Calculated properties

RbLiHgTe (F-43m) by DFT-PBEsol → lowest optical phonon at the zone centre (negative if imaginary) 45.19 cm⁻¹, mean electronic relative permittivity 8.765, long-wavelength refractive index (mean over directions) 2.961, birefringence (extraordinary less ordinary index) 0.000
tetragonal LaCo2B2 (I4/mmm, No. 139), under biaxial strain of -2% in the (001) plane by DFT (r2SCAN) → volume 13 Å³/atom
rhombohedral BaNiCu2 (R3m, No. 160) by PET-OMat-S (machine-learned potential) → elastic constant C44 10.03 GPa, Poisson's ratio (Hill average) 0.324
monoclinic LaY3Te4F4 (P2/m, No. 10) by DFT (LDA) → calculated band gap 0.3 eV
InGa3As2Sb2 (R3m), +3% biaxial strain in the (11-20) plane by hybrid DFT (HSE06) → volume 29 Å³/atom
orthorhombic iron tetraphosphide (C222_1, No. 20) by hybrid DFT (HSE06) → calculated smallest direct gap 2.155 eV; vs measured: FeP4 (monoclinic, P21/c): band gap = 0.32 eV (300 K, thermal gap, twice the resistivity activation energy, resistivity vs temperature)
cubic ScCu4In (F-43m, No. 216), uniaxial strain ∥ [001]: +2.4% by DFT (r2SCAN) → density of states within about 0.2 eV of the Fermi level 0.099 states/eV per atom, energy relative to the unstrained cell 3.661 meV/atom, uniaxial stress, positive in tension 3.376 GPa
BiSbTe5 (Cm), -3% uniaxial strain along [010], other dimensions held by r²SCAN+D3(BJ) → calculated smallest direct gap 0.750 eV
tetragonal In2GaP3 (I-4m2, No. 119), -2.25% (001) biaxial strain, out-of-plane dimension fixed by DFT (LDA) → energy relative to the unstrained cell 13.94 meV/atom, mean in-plane stress, positive in tension -4.294 GPa
orthorhombic Ti2PtAl5 (Cmmm, No. 65) by DFT-PBEsol → density of states within about 0.2 eV of the Fermi level 0.387 states/eV per atom, shear modulus (Hill average) 87.68 GPa, Young's modulus (Hill average) 216.3 GPa, Poisson's ratio (Hill average) 0.234, longitudinal speed of sound in a polycrystal 6.556 km/s, transverse speed of sound in a polycrystal 3.865 km/s
orthorhombic Sr2AgGa (Amm2, No. 38) by r²SCAN+D3(BJ) → calculated band gap 0.0 eV
tetragonal Ti4RuCu (P4/mmm, No. 123) by PET-OMat-S (machine-learned potential) → elastic constant C44 75.56 GPa, Poisson's ratio (Hill average) 0.297, longitudinal speed of sound in a polycrystal 5.848 km/s, transverse speed of sound in a polycrystal 3.142 km/s, elastic Debye temperature 419.6 K
rhombohedral Sb2Se2Te (R3m, No. 160) by OFR2 → calculated smallest direct gap 0.469 eV
orthorhombic Na2TiSe3 (Imm2, No. 44) by MACE-MPA-0 (machine-learned potential) → volume 31 Å³/atom
B1 strontium oxide by r²SCAN+D4 → volume 17 Å³/atom; vs measured: volume = 17.18 Å³/atom (diffraction)
tetragonal In2Ga2BN5 (I-4m2, No. 119) by DFT-PBEsol → formation energy -0.2 eV/atom
rhombohedral CsK2Ag3Sb2 (R-3m, No. 166) by r²SCAN-L (remark: doubtful) → hole mass (harmonic mean over directions) 0.579 m_e
orthorhombic GaAlTe2 (Pnma, No. 62) by DFT-PBEsol → lowest optical phonon at the zone centre (negative if imaginary) 17.43 cm⁻¹
VInAsF6 (P3), on the lattice of VInSbF6 by N12-SX → net magnetic moment 0.3 μB/atom
MgSc4Zr (P4/mmm) by PBEsol+SOC → density of states within about 0.2 eV of the Fermi level 1.550 states/eV per atom
cubic Mo3Bi (Pm-3n, No. 223) by SCAN+rVV10 → volume 17 Å³/atom
monoclinic Ga3AlN3As (Pm, No. 6) by DFT (r2SCAN) → volume 14 Å³/atom
Y4MgZn (P4/mmm) by SevenNet-0 (machine-learned potential) → formation energy -0.2 eV/atom
monoclinic CsRbH4N2 (Pm, No. 6), +3% (001) biaxial strain, out-of-plane dimension fixed by hybrid DFT (HSE06) → calculated smallest direct gap 3.205 eV